Computed values

| crystal | symmetry | experiment | theory | E_form [eV/atom] |
|---|---|---|---|---|
| SnMo3O8 | P3m1, trigonal | - | HSE06 hybrid DFT | -1.85 |
| Sn2P2Se6 | R-3, rhombohedral | - | r²SCAN+rVV10 | -0.26 |
| La5Ge2Te2 | Cmce, orthorhombic | - | r²SCAN+rVV10 | -1.30 |
| Mg20Sb13 | C2/m, monoclinic | - | r²SCAN+rVV10 | -0.38 |
| V3AlC2 | P63/mmc, hexagonal | - | r2SCAN meta-GGA | -0.61 |
| TlCaAl3Si5O16 | P-1, triclinic | - | r²SCAN+rVV10 | -3.06 |
| zincblende BeS | F-43m, cubic | formation enthalpy = -233 kJ/mol (298 K, thermochemical tables) | r²SCAN+rVV10 | -1.24 |
| RbTlF4 | Pbcm, orthorhombic | - | r2SCAN meta-GGA | -2.40 |
| Mo3CrSi8 | P4/mmm | - | r2SCAN meta-GGA | -0.40 |
| LuRhO3 | Pnma, orthorhombic | formation enthalpy = -1180 kJ/mol, or -2.45 eV per atom (at 298 K, by a solid-electrolyte electrochemical cell) | r2SCAN meta-GGA | -2.41 |
| Rb2S | P63/mmc, hexagonal | Rb2S (Fm-3m): formation enthalpy = -362 kJ/mol (298 K, thermochemical tables) | HSE06+D3 | -1.02 |
| Rb2PdTe2 | Immm, orthorhombic | - | r²SCAN+rVV10 | -0.94 |